Simulation summary

r²SCAN run on Zn3Cs4F10 (Cmce) finished: electron Frohlich coupling = 4.62, electron polaron binding = 152 meV, electron polaron mass = 1.6 m_e, hole Frohlich coupling = 30.5, mean longitudinal polar phonon = 31 meV
r²SCAN+rVV10 run on PdSb2S4 (P21/c) finished: volume = 23.2 Å³ per atom
r²SCAN run on Na2S2O7 (sodium disulfate) (P-1) finished: rms displacement along one axis at 0 K (Na) = 0.072 Å, rms displacement along one axis at 0 K (S) = 0.047 Å, rms displacement along one axis at 0 K (O) = 0.067 Å
r²SCAN run on cubic antiperovskite Mg3SbN finished: highest phonon frequency = 540 cm-1, highest longitudinal phonon frequency at gamma = 530 cm-1, mean phonon frequency = 257 cm-1, Debye temperature of the mean phonon frequency = 492 K, widest phonon gap = 0 cm-1, zero point energy = 47.7 meV/atom
HSE06+SOC run on CuAu-I ordered GaInAs2, free carriers (electrons) finished: Seebeck coefficient at 600 K (doping 1e+18 per cm³) = -204 μV/K, Seebeck coefficient at 600 K (doping 1e+19 per cm³) = -76 μV/K
r²SCAN run on SrLiP (P63/mmc), at 300 K finished: median free path (heat carriers) = 20 nm, median speed (heat carriers) = 3.1 km/s, median lifetime (heat carriers) = 6.0 ps
r²SCAN run on Cu2SnTe3 (Imm2), Sn 3d core level, reference: white tin, in space group 141 finished: binding energy from the Fermi level = 486.06 eV, binding energy shift = 1.16 eV, initial state part of the shift = 0.99 eV, screening part of the shift = 0.17 eV
r²SCAN+SOC run on TlAlCl4 (Pnma), holes finished: Seebeck coefficient at 300 K (doping 1e+18 per cm³) = 658 μV/K, Seebeck coefficient at 300 K (doping 1e+19 per cm³) = 460 μV/K, Seebeck coefficient at 300 K (doping 1e+20 per cm³) = 264 μV/K, Seebeck coefficient at 300 K (doping 1e+21 per cm³) = 90 μV/K
r²SCAN+SOC run on Zn2GeSiN4 (P21), free carriers (electrons) finished: Seebeck coefficient at 300 K (doping 1e+18 per cm³) = -327 μV/K, Seebeck coefficient at 300 K (doping 1e+19 per cm³) = -146 μV/K, Seebeck coefficient at 300 K (doping 1e+20 per cm³) = -40 μV/K
r²SCAN run on In2TlRb3O6 (C2/m), at 300 K finished: frequency below which heat is carried in 100 nm grains (50%) = 69 cm-1, frequency below which heat is carried in 100 nm grains (90%) = 151 cm-1
HSE06+SOC run on Ag2CdSnSe3S (Cm), holes finished: Seebeck coefficient at 900 K (doping 1e+18 per cm³) = 506 μV/K, Seebeck coefficient at 900 K (doping 1e+19 per cm³) = 490 μV/K, Seebeck coefficient at 900 K (doping 1e+20 per cm³) = 304 μV/K, Seebeck coefficient at 900 K (doping 1e+21 per cm³) = 151 μV/K
r²SCAN run on AlPO4 (aluminium phosphate) (P21) finished: refractive indices for light polarised (at θ = 48° from z and φ = 180° from x) = 1.446, refractive indices for light polarised (at θ = 42° from z and φ = 0° from x) = 1.448, refractive indices for light polarised (along b) = 1.449 [observed: AlPO4 (P3121): refractive index = 1.5034 (at 2000 nm, in the basal plane, minimum deviation in a prism)]
r²SCAN+SOC run on CaSi2O5 (P-1), hole-type charge carriers finished: Seebeck coefficient at 600 K (doping 1e+18 per cm³) = 739 μV/K, Seebeck coefficient at 600 K (doping 1e+19 per cm³) = 540 μV/K, Seebeck coefficient at 600 K (doping 1e+20 per cm³) = 342 μV/K, Seebeck coefficient at 600 K (doping 1e+21 per cm³) = 144 μV/K
HSE06+SOC run on Sr2CaBN3 (P4/mmm), holes finished: Seebeck coefficient at 300 K (doping 1e+18 per cm³) = 598 μV/K, Seebeck coefficient at 300 K (doping 1e+19 per cm³) = 400 μV/K, Seebeck coefficient at 300 K (doping 1e+20 per cm³) = 207 μV/K, Seebeck coefficient at 300 K (doping 1e+21 per cm³) = 43 μV/K
r²SCAN run on Ca2O2F2 (C2/m) finished: rms displacement at 298 K (F, a) = 0.095 Å, rms displacement at 298 K (F, b) = 0.091 Å, rms displacement at 298 K (F, c) = 0.094 Å
r²SCAN+U run on Cr2Ba2CsF11 (I4/mmm) finished: nearest neighbours (Cr–F) = 1.90 Å, nearest neighbours (Ba–F) = 2.77 Å, nearest neighbours (Cs–F) = 3.12 Å
r²SCAN+rVV10 run on Al2Ba3P4 (Pnma) finished: rms displacement along one axis at 0 K (Ba) = 0.041 Å, rms displacement along one axis at 0 K (Al) = 0.052 Å, rms displacement along one axis at 0 K (P) = 0.053 Å
r²SCAN run on CaWO4 (Cmc21) (remark: signs depend on the cell's orientation) finished: second-harmonic coefficient (d33) = 12.6 pm/V, second-harmonic coefficient (d32) = 6.45 pm/V, second-harmonic coefficient (d31) = 6.12 pm/V
r²SCAN run on AgPd2S3 (P-3m1) finished: mean phonon frequency = 200 cm-1, Debye temperature of the mean phonon frequency = 383 K, widest phonon gap = 19 cm-1, zero point energy = 37.1 meV/atom, isochoric specific heat at 298 K = 0.327 J/(g K)
r²SCAN run on ullmannite-type IrBiTe finished: mean longitudinal polar phonon = 19 meV
r²SCAN run on SnK2O2 (P212121) finished: rms displacement along one axis at 0 K (K) = 0.064 Å, rms displacement along one axis at 0 K (Sn) = 0.040 Å, rms displacement along one axis at 0 K (O) = 0.066 Å
r²SCAN and HSE06 run on RuBiBaO6 (P312) finished: strongest infrared line = 428 cm-1, strongest infrared line's intensity = 3716 km/mol, total infrared intensity = 7708 km/mol, highest polar longitudinal frequency = 648 cm-1
r²SCAN+rVV10 run on Al2CaSe4 (Cccm) finished: rms displacement at 298 K (Se, a) = 0.095 Å, rms displacement at 298 K (Se, b) = 0.109 Å, rms displacement at 298 K (Se, c) = 0.109 Å
r²SCAN+U and HSE06 run on CrMn2O4 (C2/c) finished: highest polar longitudinal frequency = 715 cm-1